DFT results

r2SCAN+D3(BJ) run on ordered SnS0.5Se1.5 in Cm, Cm-type order, 46% pairs of dissimilar atoms finished: calculated bandgap energy = 1.81 eV
HSE06 run on half-Heusler TiNiGe in F-43m, +0.8% uniaxial strain along [111] finished: V/N = 14.7 Å³ per atom
HSE06 run on Sc4PtNi2Al in R-3m, -1.5% biaxial strain in the (0001) plane finished: average DOS within approximately ±0.2 eV of the Fermi level = 0.495 states/eV per atom, strain energy per atom = 4.859 meV atom⁻¹, average in-plane stress (tensile positive) = -3.004 GPa
HSE06 run on ZnS in P63mc finished: lattice parameter a = 3.830 Å, length of lattice vector c = 43.83 Å, density ρ = 4.068 g/cm³, average nearest-neighbor distance ⟨d_NN⟩ = 2.346 Å, shortest Zn–X distance (X in the first shell) = 2.345 Å, longest Zn–X distance (X = first-shell neighbor) = 2.351 Å [observed: ZnS (phase not stated): density 4100 kg/m³ (Ag-activated scintillator)]
HSE06 run on Y6NiGe2 in P-62m, -1% isotropic strain within the (10-10) plane finished: calculated bandgap energy = 0.00 eV
PET-OMAD-S (machine-learned potential) run on Be2Si in Fm-3m finished: V/N = 12.1 Å³ per atom
r2SCAN+rVV10 run on C26H26S2 in P-1, at 1 GPa (remark: doubtful) finished: electron effective mass m* = 2.91 m0
PBEsol run on Al6AsP5 in Cm, uniaxial [001] strain of -1% finished: V/N = 20.8 Å³ per atom
PBEsol run on NpSi in P21/m, +3% isotropic strain within the (100) plane (remark: doubtful: this method may have relaxed the cell to another structure than the given one) finished: lattice parameter a = 4.726 Å, unit-cell edge length b = 3.688 Å, length of lattice vector c = 8.856 Å, density ρ = 11.41 g/cm³, average nearest-neighbor distance ⟨d_NN⟩ = 2.661 Å, shortest Np–X distance (X in the first shell) = 2.869 Å
MACE-MPA-0 (machine-learned potential) run on Nb2TiGeC4 in P3m1 finished: heat of formation = 0.07 eV per atom
AM05 run on LiGaS2 in Amm2 (remark: doubtful: the gap is so narrow that the bands may be inverted) finished: electron effective mass m* = 0.23 m0
r2SCAN run on ZnCdHg4Se2Te4 in C2 finished: electron effective mass m* = 0.36 m0
HSE06+D3 run on C6H10INO2 in P-1 finished: lattice parameter a = 5.948 Å, unit-cell edge length b = 6.669 Å, length of lattice vector c = 11.72 Å, density ρ = 2.086 g/cm³, average nearest-neighbor distance ⟨d_NN⟩ = 1.181 Å [observed: a = 6.165, b = 6.762, c = 11.761 Å (single crystal, 293 K, single-crystal X-ray diffraction, on the paper's own axes)]
AK13 run on Sr2FeCuO4 in C2/m finished: magnetic moment per atom = 0.00 μ_B/atom
MACE-MPA-0 (machine-learned potential) run on AgZn2GaS4 in Aem2 finished: bulk elastic modulus = 65 GPa
optB86b-vdW+SOC run on CoFe in C2/m finished: magnetic moment per atom = 0.30 μ_B/atom [observed: CoFe (ordered CsCl type, Pm-3m): saturation moment per atom 2.5 μB (298 K, atomically ordered, approximate value)]
PBEsol run on CuAlSSe in C2 (remark: doubtful: it relaxed to a cell whose proportions differ from the given one's by over 8%) finished: V/N = 19.6 Å³ per atom
PBEsol run on Ga7P2As3Sb2 in Cm, at 2 GPa (remark: doubtful: the gap is so narrow that the bands may be inverted) finished: electron effective mass m* = 0.04 m0
PBEsol run on Na2SnBrI3 in I4mm finished: reciprocal of the direction-averaged inverse hole effective mass = 0.113 m0
r2SCAN run on BaAsP2 in P-1 finished: bulk elastic modulus = 43 GPa
HSE06 run on BeCd3SeTe3 in Amm2 finished: calculated minimum direct band gap = 1.753 eV, reciprocal of the direction-averaged inverse hole effective mass = 0.268 m0
PBEsol run on Fe3Ge5Se2Te6 in Cm finished: heat of formation = 0.03 eV per atom
AM05 run on Fe2TlTe3 in Cmcm, up-up-down-down antiferromagnetic order finished: magnetic moment per atom = 0.00 μ_B/atom
HSE06+D3 run on orthorhombic SiS2, -3% isotropic strain within the (010) plane finished: calculated minimum direct band gap = 4.492 eV, median energy of optical transitions = 8.868 eV, strain energy per atom = 10.45 meV atom⁻¹, average in-plane stress (tensile positive) = -2.121 GPa
r2SCAN-L run on SrIn2O4 in Ama2, +0.75% isotropic strain within the (001) plane finished: electron effective mass m* = 0.32 m0
PBEsol+DMFT run on Ti2Fe3Al in P4/mmm finished: max. long-lived d moment (PM state) = 0.274 Bohr magnetons, highest instantaneous on-site magnetic moment of the d electrons = 1.672 Bohr magnetons, QP mass enhancement = 1.369
HSE06 run on Cr7Si in Pm-3 finished: average DOS within approximately ±0.2 eV of the Fermi level = 0.441 states/eV per atom
PET-OMat-S (machine-learned potential) run on Hf3Zr3PtSb2 in P-62m finished: C44 = 64.18 GPa, VRH Poisson's ratio = 0.328, polycrystalline longitudinal sound velocity = 4.124 km/s, polycrystalline transverse sound velocity = 2.086 km/s, elastic Debye temperature θ_D = 249.4 K
HSE06 run on PbSn4O9 in C2 finished: calculated minimum direct band gap = 4.037 eV
PBE0 run on In2VF6 in C2/m, AFM, alternating (110) planes finished: calculated bandgap energy = 1.23 eV
r2SCAN+SOC run on HfNi6Ge6 in P6/mmm, +0.75% isotropic strain within the (0001) plane finished: V/N = 13.4 Å³ per atom
r2SCAN run on Ga2B2P3Sb in R3m finished: V/N = 17.6 Å³ per atom